compound & symmetry & system & method & remark & result & measured \\
\hline
L11 PtCu & R-3m, no. 166 & - & DFT (PBEsol) & - & density of states within about 0.2 eV of the Fermi energy 0.424 states/eV per atom; ⟨v_F⟩ 7.485 10⁵ m/s & - \\
Lu2MnPtO6 & P2_1/c, no. 14 & - & r2SCAN meta-GGA & - & largest on-site spin moment 4.380 μ_B & - \\
InSbTe3 & - & nanosheet, both in-plane lattice constants changed by +3.2% & DFT (PBEsol) & doubtful & EA 5.00 eV & - \\
PtS2 & P-3m1, no. 164 & (0001) in-plane biaxial strain of +2% & GFN1-xTB (tight binding) & - & lowest zone-center optical phonon frequency (negative if imaginary) -197.9 cm⁻¹ & - \\
MnPtPdNi & Pmmm & +1.8% shear strain between [001] and [100] & DFT (PBEsol) & - & mean distance to the closest neighbouring atom 2.620 angstrom; smallest first-neighbour distance of palladium 2.620 angstrom; longest Pd–X distance (X = first-shell neighbor) 2.690 angstrom & - \\
Cd4ZnS3Se2 & R3m, no. 160 & (0001) in-plane biaxial strain of +2.4% & r2SCAN meta-GGA & - & hole effective mass (harmonic mean over directions) 0.351 m₀; strain-induced change in total energy 7.931 meV/atom; mean in-plane stress σ_∥ (positive = tensile) 2.183 GPa & - \\
WRuO4 & Cmmm, no. 65 & 8 GPa & DFT (PBEsol) & - & density of states within about 0.2 eV of the Fermi energy 0.434 states/eV per atom & - \\
CaCu5-type LaNi5 & - & 4 GPa & DFT (PBEsol) & - & calculated energy band gap 0.00 eV & LaNi5 (P6/mmm) at ambient pressure: band gap 0 eV (a metal, no gap) \\
4H diamond (C) & - & under uniaxial strain of +0.8% in the [0001] direction & B3PW91 & - & calculated direct gap E_g,dir 7.133 eV & unstrained C (diamond, Fd-3m): smallest direct gap 7.3 eV (298 K) \\
Fe3Ni3Si2 & Pmmm, no. 47 & - & DFT (PBEsol) & - & magnetic moment per atom 0.81 μ_B/atom & - \\
wurtzite AlP & P6_3mc, no. 186 & same cell size and shape as GaP & GW (G0W0 from PBE) & - & calculated energy band gap 2.82 eV & unstrained AlP (zincblende, F-43m): band gap 2.45 eV (298 K, indirect) \\
YSc4InN6 & Cm, no. 8 & under uniaxial strain of -3% in the [010] direction & PET-OMAD-S+D3(BJ) (machine-learned potential) & - & strain-induced change in total energy 12.30 meV/atom; longitudinal stress in uniaxial tension (+) or compression (−) -11.80 GPa & - \\